First-principles data

monoclinic CuCdAlTe3 (Cm)
functional: HSEsol, of the electrons alone, at long wavelengths
optical birefringence: 0.054
optical refractive index: 2.780

cubic ordered Cd0.75Zn0.25Se (P-43m)
functional: HSEsol, of the electrons alone, at long wavelengths
optical birefringence: 0.000
optical refractive index: 2.505

Ag2CuAsS4 (I-4)
functional: r2SCAN, of the electrons alone, at long wavelengths
optical birefringence: 0.095
optical refractive index: 3.156

kesterite CZGeS
functional: r2SCANh, of the electrons alone, at long wavelengths
optical birefringence: 0.009
optical refractive index: 2.655
lab value: refractive index = 2.65 (at 886 nm, variable-angle spectroscopic ellipsometry)